Calculated properties

Within PBE+D3(BJ), a neutral vacant Se site (Va_{Se}) (site 6 of 6) in W3MoS2Se6 (P3m1) (36-atom cell) is found to have an average displacement of first-nearest-neighbor atoms away from the defect site of -0.079 Å and a largest displacement magnitude among host-lattice atoms of 0.089 Å. The (11-20) surface plane of K2CdZnBi2 (P-6m2) (7.2 Å film) was studied in PBE, where its E_vac − E_CBM equals 3.46 eV. Within PBE, As incorporated on the O sublattice (As_{O}) (next to 1 S) in a sheet of HfZrSeS3O2 (under -2% of biaxial strain in its plane, 12.5% As) (remark: doubtful) is found to have an E_vac − EF of 5.03 eV. Within LDA, hawleyite (CdS) is found to have a bulk modulus K of 68 GPa. As measured, CdS (P63mc) has a bulk modulus of 62 GPa. Within PET-OMat-S (machine-learned potential), the (10-10) surface of CoZn (P63/mmc) (9.0 Å film) is found to have a surface formation energy of 1.07 J/m². A free-standing 2D crystal of 2H-SnS2 (P-3m1) (1 layer) was studied in PBE+D3(BJ), where its E_vac − E_CBM equals 5.21 eV. Experimentally, SnS2 (P-3m1) has an electron affinity of 4.24 eV. Within PET-OMAD-S (machine-learned potential), Ag2Cu2Al (I4mm) is found to have a bulk modulus K of 121 GPa. Within PBEsol, RhNiAs (P4/nmm) is found to have a lattice parameter a of 3.557 Å and a cell parameter along the c axis of 6.108 Å. Measurements on RhNiAs (P4/nmm) find a = 3.565, c = 6.161 Å (tetragonal, Cu2Sb type). Ta2NbGe4Si2 (C222) was studied in PBEsol, where its N(E) within ~0.2 eV of EF equals 0.392 states/eV per atom, its GH equals 128.5 GPa and its Hill-averaged Young's modulus equals 309.0 GPa. Sc3Ga2N5 (C2/m) was studied in PET-OMAD-S+D3(BJ) (machine-learned potential), where its bulk modulus K equals 219 GPa. A sheet of HfZr2Se6 (R-3) (2 layers) was studied in r2SCAN+D3(BJ), where its ionization energy equals 5.93 eV. Bi substituting for As (next to 4 Ga) in Ga3AlAs4 (Amm2) (1 in 16) was studied in LAK (remark: doubtful: it includes the strain energy of another functional's geometry), where its substitution energy E_sub equals 1.45 eV. InGaAl2Se2S4 (Pm) was studied in PBEsol, where its orientationally averaged effective hole mass (harmonic average) equals 0.712 m0 and its ΔH_mix relative to InGaAl2Se6 (Pm) and InGaAl2S6 (Pm) equals 7.963 meV per atom. AlBN2 (Cm) was studied in r²SCAN, where its lattice parameter a equals 11.30 Å, its cell length b equals 2.662 Å, its cell parameter along the c axis equals 4.872 Å, its density equals 3.156 g/cm^3, its avg. NN distance rNN equals 1.584 Å and its ∠(a, c) of the conventional cell equals 109.0 °. Within r²SCAN, Cl incorporated on the O sublattice (Cl_{O}) (next to 4 Be) in Be3CuO4 (Amm2) (1 in 16) (remark: doubtful) is found to have a N(E) within ~0.4 eV of EF of 0.154 states/eV per atom and a DOS spin polarization near EF of -85.40 %. Within LDA, the (0001) surface plane of hexagonal Gd2O3 (P-3m1) (11.5 Å film) is found to have an E_vac − E_CBM of 3.29 eV. As measured, Gd2O3 (Ia-3) has an electron affinity of 2.5 eV. Mo incorporated on the Hf sublattice (Mo_{Hf}) (next to 2 C and 4 N) in Hf2CN (P-1) (1 in 16) was studied in r²SCAN, where its substitution energy E_sub equals 2.93 eV. Within rev-vdW-DF2, WZr2MoSe8 (Pmm2) is found to have a mean Zr–neighbor distance (6 nearest neighbors) of 2.680 Å. Neutral Hg on the Cd site (Hg_{Cd}) in CdHgTe2 (P-4m2) (32-atom cell, from the pure elements) was studied in PBEsol (remark: doubtful), where its E_form equals 0.45 eV. Within LDA, a sheet of ZrTe2 (P-3m1) (1 layer) is found to have a N(E) within ~0.2 eV of EF of 0.328 states/eV per atom. Ta incorporated on the Ti sublattice (Ta_{Ti}) in TiSe2O6 (P21/c) (1 in 4) was studied in PBE, where its highest spin magnetic moment among all atomic sites equals 0.252 μ_B. Within PBEsol, Sn incorporated on the In sublattice (Sn_{In}) (next to 3 As and 1 Sb) in CuPt-ordered In2AsSb (1 in 14) is found to have a substitution energy E_sub of 0.65 eV. The (0001) surface plane of ilmenite MgSnO3 (19.0 Å film) was studied in BLYP+D3(BJ) (remark: doubtful: it includes the strain energy of another functional's geometry), where its surface formation energy equals 1.59 J/m². Within PBE+D3(BJ), rock-salt LaAs (Fm-3m) is found to have a N(E) within ~0.4 eV of EF of 0.160 states/eV per atom. A sheet of AgGaBr4 (C2/m) (2 layers) was studied in PBE+D3, where its orientationally averaged effective hole mass (harmonic average) equals 0.952 m0. Within PBEsol, a sheet of HfTiSe4 (C2/m) (2 layers) is found to have an E_vac − EF of 5.39 eV. A free-standing 2D crystal of 3R-WS2 (R3m) (4 layers) was studied in r²SCAN (remark: doubtful), where its E_vac − E_CBM equals 3.94 eV. Within RPBE, the (110) surface plane of SiSn (F-43m) (10.7 Å film, hydrogen-capped) is found to have an E_vac − E_CBM of 3.31 eV. Within r²SCAN, the (11-20) surface plane of W2CSi (P-6m2) (8.9 Å film) is found to have an E_vac − EF of 4.49 eV. The (110) surface plane of WMoSi4 (Cmme) (3.9 Å film) was studied in PBEsol, where its E_vac − EF equals 5.06 eV. Within PBE, Ca2N (R-3m) is found to have a V/N of 24.1 Å3/atom. Experimentally, it has a volume of 24.02 Å³/atom (298 K, diffraction). Within PBE, the (110) surface plane of VAuZn2 (P4/mmm) (5.8 Å film) is found to have a computed band gap of 0.00 eV.